In experiments on MgTiO3 (trigonal, R-3), the formation enthalpy is -1572.6 kJ/mol, or -3.2598 eV/atom (298 K).
Q: What does WC give for MgTiO3 (magnesium metatitanate) in R-3, rhombohedral (ordered R-3 structure with 62% unlike-atom pairs) (remark: doubtful: it includes the strain energy of another functional's geometry)?
A: The E_f is -3.0 eV/atom.

Task: estimate the MACE-MPA-0 (machine-learned potential) result for KNa2AsO4 in I222, orthorhombic (same cell size and shape as KAg2AsO4).
Answer: K0 33 GPa

Q: What does HSE06 give for MgTaRu2 in Fm-3m, cubic?
A: The atomic volume is 15 Å³ per atom.

Task: estimate the PBEsol result for Zr4Ir4Si3Ge in Pm, monoclinic (-1.5% strain applied along the [100] axis).
Answer: atomic volume 16 Å³ per atom

Q: What does PET-OMAD-S (machine-learned potential) give for V3Co7 in C2/m, monoclinic (+0.5% (100) biaxial strain)?
A: The atomic volume is 11 Å³ per atom.

As measured, In0.5Ga0.5N (alloy, wurtzite, P63mc) has a band gap of 1.75 eV (film, 295 K, optical absorption).
Task: estimate the PBE0 result for ordered In0.5Ga0.5N in Pmc2_1, orthorhombic.
Answer: calculated minimum direct band gap 2.145 eV

Task: estimate the revPBE0 result for C26H18N4Ni in Cmc2_1, orthorhombic (P = 2 GPa) (remark: doubtful: the k-mesh, or the interpolation on it, may be too coarse).
Answer: calculated energy gap 2.6 eV

Q: What does r2SCAN give for Ba2SrHf3O9 in Cmmm, orthorhombic?
A: The calculated energy gap is 4.2 eV.